Computed values

Formula & Space group & System & Functional & Remark & Highest-frequency Γ mode without LO–TO splitting [cm^-1] & experimental value \\
\hline
Hg$_{4}$SSe$_{3}$ & R3m & lattice parameters set to Cd$_{4}$SSe$_{3}$ values & DFT-PBEsol & without LO-TO splitting & 255 & - \\
AlGa$_{3}$InN$_{5}$ & R3m & - & SevenNet-l3i5 (machine-learned potential) & without LO-TO splitting & 734 & - \\
SnGe2 & P-3m1 & - & DFT-r2SCAN & without LO-TO splitting & 274 & - \\
AgF$_{8}$ScSr$_{2}$ & I4/mmm & - & PET-MAD-S 1.6+D3(BJ) (machine-learned potential) & without LO-TO splitting & 438 & - \\
HfN$_{3}$NbTi & I4mm & under 4.5 GPa pressure & DFT-PBEsol & without LO-TO splitting & 647 & - \\
Cd$_{3}$Te$_{4}$Zn & Amm2 & +3% axial strain in the [100] direction & PBE0-1/3 & without LO-TO splitting & 164 & - \\
Cr$_{2}$Ti & Fd$\bar{3}$m & -0.5% axial strain in the [111] direction & DFT-HSE06 & without LO-TO splitting & 411 & - \\
AuBaGe$_{2}$ & R$\bar{3}$m & - & PET-OMat-S (machine-learned potential) & without LO-TO splitting & 175 & - \\
Al$_{4}$CO$_{4}$ & Cmc2$_{1}$ & +2% axial strain in the [010] direction & r²SCAN+D3(BJ)-ATM & without LO-TO splitting & 917 & - \\
CuGa$_{2}$Rh & I$\bar{4}$m2 & - & PET-OMat-S (machine-learned potential) & without LO-TO splitting & 201 & - \\
Cl$_{5}$Cs$_{4}$Tl & I4 & -2.4% axial strain in the [100] direction & DFT-PBEsol & without LO-TO splitting & 133 & - \\
Ag$_{2}$AuF$_{6}$Na$_{3}$ & C2/m & (001) biaxial strain, ε = -1.6% & DFT-PBEsol & without LO-TO splitting & 517 & - \\
Mg$_{2}$Pt$_{3}$W & P4/mmm & - & SOGGA & without LO-TO splitting & 306 & - \\
AgCu$_{2}$SbTe$_{4}$ & I$\bar{4}$2m & - & PET-MAD-S 1.6 (machine-learned potential) & without LO-TO splitting & 176 & - \\
ScRhTe & F-43m & +0.75% biaxial strain in the (001) plane & DFT-HSE06 & without LO-TO splitting & 230 & - \\
HgLiPtTa & F$\bar{4}$3m & - & HSE12s & without LO-TO splitting & 396 & - \\
RhSb & P6$_{3}$/mmc & - & vdW-DF & without LO-TO splitting & 193 & - \\
Ba$_{2}$O$_{6}$PtTi & Fm$\bar{3}$m & - & DFT-PBEsol & without LO-TO splitting & 748 & - \\
rhombohedral BN & - & - & rev-vdW-DF2 & without LO-TO splitting & 1341 & highest zone-centre phonon 1366 cm⁻¹ (rhombohedral, ABC stacking, powder, Raman spectroscopy) \\
Ga$_{2}$In$_{2}$S$_{3}$Se & Cm & (100) biaxial strain, ε = +2% & r²SCAN+D3(BJ) & without LO-TO splitting & 328 & - \\
CMgNiRh$_{2}$ & P4/mmm & (110) biaxial strain, ε = -0.8% & DFT-r2SCAN & without LO-TO splitting & 565 & - \\
diamond (C) & - & applied [001]–[110] shear of +1.12% & DFT-HSE06 & without LO-TO splitting & 1386 & unstrained C (diamond, Fd-3m): highest zone-centre phonon 1332 cm⁻¹ (single crystal, T2g, Raman) \\
AuNi$_{4}$ & C2/m & - & PET-OMat-S (machine-learned potential) & without LO-TO splitting & 279 & - \\
GeO$_{6}$SiSn & P312 & - & DFT-HSE06 & without LO-TO splitting & 798 & - \\